formula, symmetry, system, method, remark, result, measured
C4H12F4O2Se2Sn2, "P-1, triclinic", -2.4% strain applied along the [100] axis, HSE06+D3, -, distance from O to its farthest first-shell neighbor 1.711 angstrom; average transverse strain 0.647 %, -
ordered In0.5Ga0.5P0.25Sb0.75, "P4mm, tetragonal", -, HSE06 hybrid DFT, -, density of states within about 0.2 eV of the Fermi energy 0.421 states/eV per atom, -
Sc5BiTe4, "Immm, orthorhombic", -, HSE06 hybrid DFT, -, atomic volume 25 Å³ per atom, -
wolframite-type MgWO4, P2/c, -0.5% biaxial strain in the (001) plane, BLYP, doubtful, mh* (harmonic average over directions) 3.917 m₀, -
Sc2BiSe, "Pmmn, orthorhombic", -, DFT (PBEsol), -, lowest optical phonon frequency at Γ (imaginary shown as negative) 33.76 cm^-1, -
MnPdPt2Ni2, "P2/m, monoclinic", keeping the MnFePt2Ni2 lattice, PBEsol+DMFT, -, largest persistent d-electron local moment in the paramagnet 3.692 μ_B; largest instantaneous d-shell magnetic moment 3.823 μ_B, -
CrS, P63/mmc, -, PET-OMat-S (machine-learned potential), not the ground state, E_f -0.5 eV per atom, "CrS (monoclinic, C2/c): formation enthalpy = -155.65 kJ/mol (298 K)"
PbHfS3, "R3c, rhombohedral", (0001)-plane biaxial strain: -2.4%, GLLB-SC, -, mh* (harmonic average over directions) 0.705 m₀, -
ZrTi5C4, P3m1, -, SCAN, doubtful: it includes the strain energy of another functional's geometry, E_f -0.8 eV per atom, -
NiFe, "P4/nmm, tetragonal", -, DFT-LDA, -, net magnetic moment μ 1.5 μ_B/atom, "NiFe (alloy, Fm-3m): saturation moment per atom = 1.64 μB (magnetic induction)"
ZrPd2O6, P-31m, -, vdW-DF, -, θD^el 527.2 K, -
CHF3, P63, at 3 GPa, HSE06+D3, -, calculated bandgap 12.0 eV, -
CaPt4Ag, "F-43m, cubic", -, r2SCAN meta-GGA, -, E_f -0.6 eV per atom, -
CoMn, "P3m1, trigonal", (10-10)-plane biaxial strain: -1.2%, DFT (PBEsol), -, density of states within about 0.2 eV of the Fermi energy 1.432 states/eV per atom; mean magnitude of the group velocity on the Fermi surface 2.388 10⁵ m/s; spin polarisation of the electronic states near the Fermi level 0.02 %; highest spin moment of any atom 1.093 μ_B; strain energy 4.924 meV per atom; avg. in-plane stress (+ = tension) -6.473 GPa, -
ScHf4Tl5, "P4/mmm, tetragonal", -, r2SCAN meta-GGA, "doubtful: the cells may be in different spin or electronic states, so their differences needn't come from the stated change", density of states within about 0.2 eV of the Fermi energy 0.661 states/eV per atom, -
indium bismuthide, "I4/m, tetragonal", -, PET-OMAD-S (machine-learned potential), -, atomic volume 29 Å³ per atom, InBi (P4/nmm): volume = 29.88 Å³/atom (diffraction)